DFT results

[HSE] PbAg2GeS3Se (space group P21): cell volume per atom = 24.2 Å³ per atom
[r²SCAN] yavapaiite-type SrGeP₂O₈ (space group C2/m): formation enthalpy = -2.60 eV per atom
[DD-RSH-CAM] LaAlF₆ (space group Fm3̄m), under uniaxial strain of -2% in the [110] direction: calculated direct band gap = 14.07 eV
[vdW-DF2] Hf₆IrGa₂ (space group P6̄2m), at 8 gigapascals: electronic density of states near the Fermi level (within about 0.2 eV) = 0.981 states/eV per atom
[PET-OMat-S (machine-learned potential)] NbW₅Mo (space group Fmm2), +2% isotropic strain within the (010) plane: cell volume per atom = 16.7 Å³ per atom
[r²SCAN+SOC] TiCr₂NbO₈ (space group C222), at 6 gigapascals: electronic density of states near the Fermi level (within about 0.4 eV) = 0.178 states/eV per atom, maximum local spin moment = 2.456 Bohr magnetons, maximum absolute local orbital moment = 0.032 Bohr magnetons
[HSE] In2GaSb3 (space group C2/m) (remark: doubtful: it includes the strain energy of another functional's geometry): formation enthalpy = 0.00 eV per atom
[SCAN+rVV10] manganese dicyanamide (space group P4₂/mnm) (remark: not the ground state): maximum local spin moment = 4.472 Bohr magnetons; vs expt.: MnC4N6 (Pnnm): ordered moment 4.61 μB (for Mn, neutron powder diffraction)
[MACE-MPA-0 (machine-learned potential)] LiCa₅Hg₅Sn (space group Imm2): lowest optical-branch frequency at the BZ center (negative for an imaginary mode) = 28.41 cm⁻¹
[PET-OMat-S (machine-learned potential)] BaLa₂CuS₅ (space group I4/mcm): lowest optical-branch frequency at the BZ center (negative for an imaginary mode) = 55.80 cm⁻¹
[r²SCAN] BaAu₄Bi₄ (space group I4/m) (remark: without LO-TO splitting): maximum zone-center phonon frequency (no LO-TO splitting) = 140 cm⁻¹
[PET-OMAD-S (machine-learned potential)] AgIn8 (space group I4/mmm), at 6 GPa: cell volume per atom = 21.9 Å³ per atom
[MACE-MPA-0 (machine-learned potential)] Nb₂Mo₅ (space group C2/m) (remark: without LO-TO splitting): maximum zone-center phonon frequency (no LO-TO splitting) = 254 cm⁻¹
[GGA-PBEsol] Na₃GaI₄ (space group I4/mmm), under uniaxial strain of +1.5% in the [110] direction: ΔE vs. the undeformed cell = 0.386 meV atom⁻¹, axial stress under uniaxial loading (tensile positive) = 0.277 GPa
[SevenNet-l3i5 (machine-learned potential)] CrAsS₂ (space group C2/m) (remark: doubtful: it relaxed to a cell whose proportions differ from the given one's by over 8%): bulk modulus B0 = 118 GPa
[SevenNet-0 (machine-learned potential)] La₂AuAgSi₂ (space group P6̄m2): bulk modulus B0 = 76 GPa
[PET-OMat-S (machine-learned potential)] Sr₂Pd₄As₃Sb (space group P4̄m2): cell volume per atom = 21.3 Å³ per atom
[EAM (force field)] Ta₂Pt (space group I4/mcm): C44 = 66.35 GPa, isotropic Poisson ratio (VRH) = 0.361, polycrystalline longitudinal elastic wave velocity vl = 3.980 km/s, transverse elastic wave velocity in the polycrystal = 1.855 km/s, Debye temperature ΘD from the average sound velocity = 238.2 K
[WC] Sb2Te2Se (space group Immm) (remark: doubtful): 589 nm refractive index = 3.656
[MACE-MPA-0 (machine-learned potential)] Ir8Si (space group I4/mmm) (remark: without LO-TO splitting): maximum zone-center phonon frequency (no LO-TO splitting) = 180 cm⁻¹
[r²SCAN+D3(BJ)] rhombohedral tungsten disulfide, under uniaxial strain of +1% in the [11̄00] direction: ΔE vs. the undeformed cell = 1.296 meV atom⁻¹, axial stress under uniaxial loading (tensile positive) = 2.349 GPa
[r²SCAN] Pt3Au7 (space group Amm2): mass density = 19.38 g/cm3, mean nearest-neighbour (NN) spacing = 2.846 Å, unit cell dimension a = 4.109 Å, b-axis lattice constant = 4.052 Å, cell parameter along the c axis = 20.21 Å, avg. NN distance at the Au site (12 neighbors) = 2.882 Å
[HSE03] titanium ditelluride (space group Pa3̄): maximum local spin moment = 1.446 Bohr magnetons
[MS-PBEl] Sr₂Ca₂Sb₂S (space group I4/mmm), shear strain of +2.25% between the [001] and [110] directions: harmonic mean of the directional hole effective masses = 0.382 m₀, ΔE vs. the undeformed cell = 1.006 meV atom⁻¹, shear stress σs = 0.421 GPa